DFT results

## RbCs4I3Br2 [P4/mmm]
PET-MAD-S 1.6+D3(BJ) (machine-learned potential) results
C44: 8.25 GPa
Poisson's ratio (Hill): 0.218
longitudinal acoustic velocity (polycrystalline average): 2.435 km s⁻¹
transverse sound velocity vt of the polycrystalline aggregate: 1.462 km s⁻¹
Debye temperature ΘD from the average sound velocity: 137.5 K

## TiBiFe2O6 [R3], under biaxial strain of +2% in the (0001) plane
PBEsol results
total magnetic moment per atom: 0.0 Bohr magnetons per atom

## Cs3AgO [P63/mmc], -3% biaxial strain in (10-10), no Poisson relaxation
PBEsol results
remark: doubtful
hole conductivity effective mass (directional harmonic mean): 1.042 m_e

## W2S3Se, isolated sheet
LDA results
remark: doubtful
ionization potential: 5.6 eV

## Hf3Ru2 [P63/m]
PBE results
bulk modulus B0: 146 GPa

## Zr2Ti3N5 [C2/m], at 1.5 GPa
rVV10 results
theoretical band gap: 0.0 eV

## MgZn2PAs [P3m1]
PET-MAD-S 1.6 (machine-learned potential) results
remark: without LO-TO splitting
highest Γ-point phonon frequency: 263 cm^-1

## hexagonal pentatantalum trisilicide [P63/mcm], under biaxial strain of -2% in the (0001) plane
r2SCAN+rVV10 results
DOS near EF (about ±0.4 eV): 0.539 states/eV per atom

## Sc2In2AlN5 [Cm]
PBEsol results
static dielectric constant: 43

## Mn2HgSn [Pmmm], under biaxial strain of +1.5% in the (100) plane
LDA results
total magnetic moment per atom: 0.0 Bohr magnetons per atom

## Pt2Bi [P4/nmm], under biaxial strain of -0.5% in the (100) plane
PET-OMAD-S (machine-learned potential) results
strain energy: -0.033 meV per atom
average in-plane stress (σxx + σyy)/2 (tensile > 0): 0.015 GPa

## lithium bismuthide (Li3Bi) [P63/mmc], [0001] axis strained by -2.4%, remaining dimensions unchanged
PBE results
lowest zone-center optical phonon frequency (negative if imaginary): 37.07 cm^-1

## CoCu [P-6m2], +2.25% biaxial strain in the (10-10) plane, other dimensions held
r2SCAN results
total magnetic moment per atom: 0.9 Bohr magnetons per atom

## Zn2GaIn3O8 [R-3m], +2.4% biaxial strain in the (0001) plane, other dimensions held
HSE06@PBE results
theoretical min. direct gap: 2.681 eV

## Bi3SbTe6 [R3m], -0.5% biaxial strain in the (0001) plane
PET-MAD-S 1.6+D3(BJ) (machine-learned potential) results
volume per atom: 34 Å^3/atom

## In4P3Cl3 [P-1], -1% biaxial strain in the (001) plane
PBE+D3(BJ) results
a-axis length: 4.105 Å
cell length b: 6.734 Å
lattice parameter c: 8.773 Å
density: 4.519 g/cc
average nearest-neighbor distance ⟨dNN⟩: 2.539 Å
shortest Cl–neighbor distance in the first coordination shell: 2.607 Å

## PbSiCl6 [C2], -2.4% uniaxial deformation along [100]
PBE+D3(BJ) results
electron band mass: 1.52 m_e

## Al2TaNbO8 [I-4m2]
MACE-MPA-0 (machine-learned potential) results
volume per atom: 11 Å^3/atom

## Pt3Ag [Pm-3m]
EAM (force field) results
longitudinal acoustic velocity (polycrystalline average): 4.245 km s⁻¹
transverse sound velocity vt of the polycrystalline aggregate: 1.843 km s⁻¹
Debye temperature ΘD from the average sound velocity: 251.0 K

## Ag2In2SSe3 [C2], -0.75% uniaxial deformation along [100]
PBE results
volume per atom: 29 Å^3/atom

## NaGa4 [I4/mmm]
PET-OMAD-S (machine-learned potential) results
volume per atom: 20 Å^3/atom
measured: volume = 20.17 Å³/atom (diffraction)

## Mg2SSe [R3m]
MS2 results
theoretical min. direct gap: 3.559 eV

## Sn3As4 [P63/m]
PBEsol results
DOS near EF (about ±0.4 eV): 0.307 states/eV per atom

## YZrS2 [R-3m], at 12 GPa
PBE results
volume per atom: 18 Å^3/atom